Q: What does r2SCAN+D3(BJ) give for 1T-SnS2 (-0.5% uniaxial deformation along [1-100])?
A: The calculated E_g (direct) is 2.248 eV.
Measurements on unstrained SnS2 (P-3m1) find a smallest direct gap of 2.88 eV (optical measurement).

Task: estimate the AM05 result for rhombohedral CuRu2LiO6 (space group R32, rhombohedral).
Answer: near-Fermi-level density of states (DOS, window half-width ≈ 0.2 eV) 0.661 states/eV per atom

Q: What does GGA-PBEsol give for hexagonal LuLaO3 (space group P63/mmc, hexagonal)?
A: The softest optical mode frequency at q = 0 (negative if unstable) is 57.81 cm^-1, the ⟨ε_∞⟩ is 4.279, the directionally averaged long-wavelength refractive index is 2.068 and the refractive index difference n_e − n_o is -0.036.

Task: estimate the PET-OMAD-S (machine-learned potential) result for trigonal AlIn4BP6 (space group P3m1, trigonal) (remark: without LO-TO splitting).
Answer: ω_max(Γ) 669 cm^-1

Q: What does r²SCAN give for chalcopyrite InAgTe2?
A: The volume is 34.1 A^3/atom.
When it is measured, the volume is 33.02 Å³/atom (diffraction).

Task: estimate the GGA-PBEsol result for CrNbS4 (space group Cmmm) (spins alternating (001) planes).
Answer: volume 18.2 A^3/atom

Task: estimate the DFT-LDA result for rhombohedral GeBi2Se4 (space group R-3m, rhombohedral).
Answer: near-Fermi-level density of states (DOS, window half-width ≈ 0.2 eV) 0.442 states/eV per atom, VRH shear modulus G 18.48 GPa, Hill Young's modulus E_H 50.03 GPa, elastic stiffness constant C11 79.48 GPa, elastic stiffness constant C12 34.81 GPa and elastic stiffness constant C13 52.53 GPa

Q: What does LDA (VWN) give for Co2PtNi2 (space group R3m)?
A: The magnetic moment is 0.98 μ_B/atom.

Q: What does r²SCAN give for orthorhombic IrHfSi2 (space group Pmn21, orthorhombic)?
A: The near-Fermi-level density of states (DOS, window half-width ≈ 0.2 eV) is 0.368 states/eV per atom.

Q: What does r²SCAN give for NaCu7O4 (space group P2/m)?
A: The calculated band gap is 0.97 eV.

Task: estimate the MACE-MPA-0+D3(BJ) (machine-learned potential) result for tetragonal SnCu2MgTe4 (space group I-4, tetragonal).
Answer: volume 29.4 A^3/atom

Task: estimate the WC result for orthorhombic Bi2TiLa3O9 (space group Cmmm, orthorhombic).
Answer: heat of formation -2.24 eV per atom

Q: What does WC give for MgZn2Se3 (space group P3m1)?
A: The CBM effective mass is 0.11 m_e.

Q: What does r²SCAN give for HfTiGeSi3 (space group C2) (remark: doubtful: it includes the strain energy of another functional's geometry)?
A: The heat of formation is -0.44 eV per atom.

Q: What does GGA-PBEsol give for tetragonal perovskite TiPbO3?
A: The softest optical mode frequency at q = 0 (negative if unstable) is 87.42 cm^-1.

Q: What does GGA-PBE give for anti-Ruddlesden–Popper Bi2Ca4O?
A: The ρ is 5.226 g/cm^3, the average nearest-neighbor distance is 2.727 angstrom, the lattice parameter a is 4.766 angstrom, the unit cell dimension c is 16.63 angstrom and the mean distance d_avg of the 9 nearest atoms from the Bi site is 3.354 angstrom.
In the lab, it shows a = 4.719 Å.

Q: What does DFT-LDA give for monoclinic Al3CuAg (space group P2/m, monoclinic) (+0.5% uniaxial deformation along [100])?
A: The calculated band gap is 0.00 eV.

Task: estimate the PBE+U result for orthorhombic MnK2O3 (space group Cmcm, orthorhombic).
Answer: volume 16.0 A^3/atom

Q: What does r²SCAN give for cubic ScTe (space group Fm-3m, cubic)?
A: The heat of formation is -1.27 eV per atom.

Task: estimate the GGA-PBE result for β-Si3N4 (space group P63/m, hexagonal).
Answer: volume 10.6 A^3/atom
In experiments on Si3N4 (P63/m), the volume is 10.39 Å³/atom (200 K, diffraction).

Q: What does HSE06@PBE give for SbSI (space group Pnma)?
A: The calculated E_g (direct) is 2.332 eV.
Experimentally, it has a smallest direct gap of 1.88 eV (paraelectric, along c, 298 K, E parallel to c, absorption edge).

Q: What does GFN1-xTB (tight binding) give for orthorhombic SnSi3Ge4 (space group Pmm2, orthorhombic) (-1% (001) biaxial strain) (remark: without LO-TO splitting)?
A: The ω_max(Γ) is 349 cm^-1.

Q: What does GGA-PBE give for a sheet of TaPtS4 (+3% biaxial strain in its plane) (remark: without LO-TO splitting)?
A: The ω_max(Γ) is 322 cm^-1.

Task: estimate the GGA-PBE result for stannite Cu2MnSnS4 (space group I-42m) (+0.75% uniaxial strain along [100]) (remark: doubtful).
Answer: uniaxial stress (tension positive) 0.390 GPa